Simulation summary

1. alpha-bismuth(III) arsenate: HSE06 calculated bandgap energy 4.82 eV
2. Zn2InSbO6 in R3: HSE06 calculated bandgap energy 3.09 eV
3. Al1 Te3 Y1 in #62: evGW0 calculated bandgap energy 2.03 eV
4. Al3 Cu1 P2 Se2 in #115: DD-r2SCANH with spin-orbit coupling calculated bandgap energy 2.05 eV
5. Hf1 O12 Rb2 Te3 in #166: HSE06 calculated bandgap energy 3.45 eV
6. lanthanum copper oxyselenide in #129: DD-r2SCANH with spin-orbit coupling calculated bandgap energy 2.80 eV; vs observed: band gap = 2.8 eV (ZrCuSiAs type)
7. Ba1 Bi4 Mg5 in #164: HSE06 (remark: without spin-orbit coupling) calculated bandgap energy 0.58 eV
8. LaMoN3 in C2/c: HSE06 calculated bandgap energy 3.09 eV
9. ordered GeTe₀.₈Se₀.₂ in #139: HSE06 calculated bandgap energy 0.34 eV
10. LaYO3 in Ibca: HSE06 calculated bandgap energy 5.23 eV
11. Ir2B in R-3m, no spin: r2SCAN calculated bandgap energy 0.00 eV
12. Cr1 La2 O6 in #15: HSE06 calculated bandgap energy 3.24 eV; vs observed: band gap = 2.39 eV (powder, diffuse reflectance absorption edge)
13. O10 P2 Sn5 in #2: HSE06 calculated bandgap energy 3.54 eV
14. Ca2 O8 Pb3 in #166: DD-RSH-CAM with spin-orbit coupling calculated bandgap energy 3.37 eV
15. melilite-type Ba₂MgGe₂O₇: r2SCAN calculated bandgap energy 4.41 eV
16. B1 Ir3 Sc1 in #221: r2SCAN calculated bandgap energy 0.00 eV
17. La2SiO5 in P21/c: HSE06 calculated bandgap energy 6.23 eV; vs observed: optical gap = 4.94 eV (undoped, indirect-allowed Tauc plot, diffuse reflectance)
18. Ga2 Ge1 Te1 in #122: r2SCAN calculated bandgap energy 0.69 eV
19. barium zinc oxide in #152: TASK calculated bandgap energy 4.01 eV
20. N5 Sc1 Ti4 in #12: r2SCAN calculated bandgap energy 0.00 eV
21. C3 Cr1 Y3 in #63: PBEsol calculated bandgap energy 0.00 eV
22. Cd3 S1 Te2 in #156: HSE06 calculated bandgap energy 0.98 eV
23. Cd1 O4 Sc2 in #62: DD-RSH-CAM with spin-orbit coupling calculated bandgap energy 4.98 eV
24. Ca1 O3 in #41: an optimally tuned hybrid calculated bandgap energy 7.01 eV
25. rubidium fluorosulfite in #11: r2SCAN+rVV10 calculated bandgap energy 4.55 eV
26. chalcopyrite magnesium germanium diarsenide: HSE06 calculated bandgap energy 1.57 eV
27. Ba6 S8 Zr1 in #225: evGW0 calculated bandgap energy 4.06 eV
28. ordered Hf₀.₇₅Ti₀.₂₅O₂ in #2: HSE06 calculated bandgap energy 4.59 eV
29. Ga1 La3 Ni3 in #63: r2SCAN calculated bandgap energy 0.00 eV
30. ordered ZnTe₀.₁₂₅Se₀.₈₇₅ in #216: HSE06 calculated bandgap energy 2.13 eV
31. NiTeO4 in P21/c: r2SCANh calculated bandgap energy 2.32 eV
32. MgBe2Te3 in Cmc21: G0W0 with spin-orbit coupling calculated bandgap energy 3.51 eV